Within GW (G0W0@PBEsol), rhombohedral Ba2SbTaO6 (space group R-3, No. 148) (at 6 GPa) is found to have a calculated band gap E_g of 2.35 eV.
Within MACE-MPA-0 (machine-learned potential), Sc6N (space group P-31m) is found to have a formation energy from the elements of -0.50 eV/atom.
Within AM05, LaGa2 (space group P6/mmm) (-3.6% biaxial strain in the (11-20) plane) is found to have a min. optical phonon freq. at Γ (imag. as negative) of 67.25 cm⁻¹.
Within PBEsol, trigonal Ac2O3 (space group P-3m1, No. 164) (under biaxial strain of -1% in the (0001) plane) is found to have a V/N of 17.7 Å³ per atom. Experiment gives unstrained Ac2O3 (P-3m1) a volume of 18.16 Å³/atom (diffraction).